| Compound | Space group | Theory | Result | measured |
|---|---|---|---|---|
| barium tantalum nitride (Ba<sub>2</sub>TaN<sub>3</sub>) | C2/c | HSE06 hybrid DFT | a 6.173 Å; lattice constant b 11.84 Å; lattice parameter c 13.28 Å; cell angle beta (conventional cell) 91.09 deg | a = 6.13, b = 11.815, c = 13.263 Å (single crystal, X-ray diffraction, on the paper's own axes) |
| Cs4AsI | R-3m | r2SCAN meta-GGA | a 6.381 Å; lattice parameter c 30.10 Å | - |